Computed values

MgCdZnO3 in P3m1, No. 156; MACE-MPA-0 (machine-learned potential) (remark: without LO-TO splitting); maximum zone-center phonon frequency (no LO-TO splitting): 558 cm-1
pyrite-type cobalt diselenide; PBEsol; density of states N(E) averaged over approximately EF ± 0.4 eV: 0.668 states/eV per atom; spin polarization ratio near the Fermi energy: 5.73 %; maximum spin magnetic moment on a single atom: 0.498 μ_B
alpha-tin(II) oxide in P4/nmm, No. 129, sheet, 4 ML; PBE; ionization potential (IP): 4.19 eV [observed: SnO (P4/nmm): ionisation energy = 4.65 eV (film, p-type, measured in air, photoelectron spectroscopy in air)]
Au3AgCu2Sn2 in Pm, No. 6; PET-OMAD-S (machine-learned potential); formation energy per atom: -0.05 eV atom⁻¹
scheelite-type lutetium vanadate in I4_1/a, No. 88, (001) slab, film thickness 8.2 Å; PBEsol; surface energy σ: 0.77 J/m2
molybdenum monophosphide in P-6m2, No. 187, (11-20) slab, film thickness 8.0 Å; optB88-vdW; density of states N(E) averaged over approximately EF ± 0.2 eV: 0.935 states/eV per atom
PdPb2 in I4/mcm; PBEsol; unit-cell parameter a: 6.870 Å; c-axis length: 5.814 Å; crystal density: 12.61 g/cm³; mean nearest-neighbour distance: 2.939 Å; smallest interatomic separation: 2.907 Å [observed: a = 6.849, c = 5.833 Å (CuAl2 type, X-ray diffraction)]
GeBiSbTe4 in R3m; HSE06; computed lowest direct band-gap energy E_dir: 0.820 eV [observed: GeBiSbTe4 (trigonal, R-3m): band gap = 0.2 eV]
ordered Ga0.75Al0.25Sb in P3m1, No. 156, (11-20) slab, film thickness 6.5 Å; PBEsol; ionization potential (IP): 4.99 eV
PtAu in P4/mmm, No. 123; SCAN (remark: doubtful: it includes the strain energy of another functional's geometry); ΔH_mix from the Fm-3m end members Pt and Au: 102.8 meV atom⁻¹
Ba3ZrHf2O9 in P4/mmm, Nb substituting for Hf, 1 in 4; PBEsol+U (remark: doubtful); net magnetic moment of the simulation cell (spin only): 0.415 μ_B; maximum spin magnetic moment on a single atom: 0.220 μ_B
LaAgAl3 in I4mm, No. 107, Si_Al defect (5-fold site), site fraction 1/27; r²SCAN; unit-cell parameter a: 4.355 Å; c-axis length: 11.06 Å; average bond length at the dopant site (5 nearest neighbors): 2.619 Å; relative change in mean atomic volume: -0.522 %
ZrTiO4, (100) film, about 8 Å thick, with Se for the outermost O; PBE; ionization potential (IP): 6.96 eV
ordered AlP0.2As0.8 in R3m, No. 160; PBE; unit-cell parameter a: 4.022 Å; c-axis length: 49.25 Å; crystal density: 3.362 g/cm³; mean nearest-neighbour distance: 2.450 Å; smallest interatomic separation: 2.388 Å
beta-trigermanium tetranitride in P6_3/m, No. 176, (0001) slab, film thickness 6.1 Å; PBE0@PBE; computed lowest direct band-gap energy E_dir: 3.208 eV
Hf2SiSn in P21/m, (010) surface, 5.9 Å film; PBEsol; surface energy σ: 1.61 J/m2
chalcopyrite MgSiAs2 in I-42d, P substituting for As, 1 in 16; HSE06@PBE; computed widest gap in the density of states around EF: 1.795 eV; computed energy separation between the highest filled and lowest empty states: 1.795 eV [observed: undoped MgSiAs2 (I-42d): optical gap = 1.83 eV (at an unstated temperature)]
ordered MoS0.5Se1.5 in Cm, No. 8; LDA; computed lowest direct band-gap energy E_dir: 1.230 eV
Si3Ge2Sn in P3m1, No. 156, (11-20) slab, H-capped slab of thickness 8.1 Å; HSE03; CBM depth below vacuum: 3.25 eV
ordered Ba0.5Sr0.5TiO3 in Cm, No. 8; r2SCAN+D3(BJ); atomic volume: 12.3 A^3/atom
Sc2InN3 in P-3m1, (10-10) surface, 8.4 Å film; RPBE (remark: doubtful: it includes the strain energy of another functional's geometry); surface energy σ: 2.62 J/m2
TiVGe2Si2 in C2, (100) surface, 4.2 Å film; r²SCAN; workfunction: 4.39 eV
GeAsSe, neutral Ge_As defect in a sheet, 24 atoms per supercell; PBEsol; CBM depth below vacuum: 4.94 eV
WVS4 in C2/m, sheet, 2 layers; PBE+rVV10L; workfunction: 5.90 eV